DFT-PBE run on ZrCrTl (P63/mmc) finished: volume = 20.3 Å³ per atom
DFT-PBE run on ordered In0.6Ga0.4P0.6As0.4 (R3m), at 3 GPa finished: volume = 24.5 Å³ per atom
DFT-r2SCAN run on GeSiO4 (P21), +0.5% uniaxial strain along [100] finished: volume = 15.5 Å³ per atom
DFT-PBEsol run on Mg3Ag2S4 (P-43m) finished: volume = 21.8 Å³ per atom
DFT-PBE run on wurtzite MgO, +2% biaxial strain in the (10-10) plane finished: volume = 12.4 Å³ per atom [lab value: unstrained MgO (Fm-3m): volume 9.35 Å³/atom (300 K, diffraction)]
DFT-PBE run on Mg6STe5 (Cm) finished: volume = 32.3 Å³ per atom
PET-OMAD-S (machine-learned potential) run on cubic antiperovskite Na3OCl finished: volume = 18.1 Å³ per atom [lab value: volume 18.18 Å³/atom (diffraction)]
PET-OMat-S (machine-learned potential) run on ReMoO6 (P4mm), +2% uniaxial strain along [100] finished: volume = 13.9 Å³ per atom
PET-OMat-S (machine-learned potential) run on half-Heusler TiCoAs, at 5 GPa finished: volume = 14.3 Å³ per atom
PET-OMAD-S+D3(BJ) (machine-learned potential) run on demicheleite-(Br) (BiSBr) (Pnma), -1.5% biaxial strain in the (100) plane finished: volume = 24.4 Å³ per atom [lab value: unstrained BiSBr (Pnma): volume 26.00 Å³/atom (diffraction)]
SevenNet-l3i5+D3(BJ) (machine-learned potential) run on ordered W0.5Mo0.5Se2 (P-6m2), -1% biaxial strain in the (0001) plane finished: volume = 19.7 Å³ per atom
MACE-MPA-0 (machine-learned potential) run on Pb2SbVO6 (Amm2) finished: volume = 13.6 Å³ per atom
PET-MAD-S 1.6 (machine-learned potential) run on Ta5VN6 (P-6), +1% uniaxial strain along [1-100] finished: volume = 11.2 Å³ per atom
DFT-PBE run on ordered NiGe0.5Si0.5 (Pmc21) finished: volume = 13.0 Å³ per atom
PET-OMat-S (machine-learned potential) run on ordered Cd0.5Zn0.5S (Cm) finished: volume = 23.1 Å³ per atom
rev-vdW-DF2 run on TaMoS3Se (P3m1), +1.6% biaxial strain in the (0001) plane finished: volume = 19.7 Å³ per atom